Task: estimate the GW (G0W0 from PBEsol) result for macedonite (lead titanate).
Answer: calculated band gap 3.8 eV

Q: What does HSE06 hybrid DFT give for defect chalcopyrite manganese gallium selenide ((001) biaxial strain, ε = -2.4%)?
A: The calculated band gap is 2.4 eV.
Experimentally, unstrained MnGa2Se4 (defective chalcopyrite, I-4) has a band gap of 2.67 eV (single crystal, 0 K, temperature-dependent optical absorption).

Task: estimate the HSE06 hybrid DFT result for the V-Nb-Pt compound V3Nb3Pt2 [#155] (constrained to the Ta3Nb3Pt2 lattice).
Answer: calculated band gap 0.0 eV

Q: What does HSE06 hybrid DFT give for potassium gallium fluoride (KGaF3) [#2]?
A: The calculated band gap is 6.2 eV.

Task: estimate the r2SCAN+D3(BJ) result for TiSn2Se6 [C2/m] (remark: doubtful: the gap is so narrow that the bands may be crossed or inverted).
Answer: calculated band gap 0.0 eV

Q: What does HSE06 hybrid DFT give for calcium indium chromium fluoride (CaInCrF6) [#149] (constrained to the CaInVF6 lattice)?
A: The calculated band gap is 4.6 eV.

Q: What does HSE12s give for CaF2-type platinum dialuminide (uniaxially strained by -3.6% along [001], zero transverse strain)?
A: The calculated band gap is 0.0 eV.
In the lab, unstrained PtAl2 (Fm-3m) shows a band gap of 0 eV (a metal, no gap).

Task: estimate the MS0 result for ordered LuTe0.5S0.5 [#166].
Answer: calculated band gap 0.0 eV

Task: estimate the DFT (PBEsol) result for BaPbBO3Br [#143] ((0001) biaxial strain, ε = +1.2%).
Answer: calculated band gap 4.0 eV

Q: What does HSE06 hybrid DFT give for Sr2Ru [Fm-3m]?
A: The calculated band gap is 0.0 eV.

Task: estimate the HSE06 hybrid DFT result for zinc blende gallium arsenide [#216] ([001], [110] shear strain component = +4.5%).
Answer: calculated band gap 1.1 eV
In the lab, unstrained GaAs (F-43m) shows a band gap of 1.4 eV (300 K).

Q: What does DFT (PBEsol) give for the Rh-Pt-Ru-Al compound RhPtRuAl3 [#99]?
A: The calculated band gap is 0.0 eV.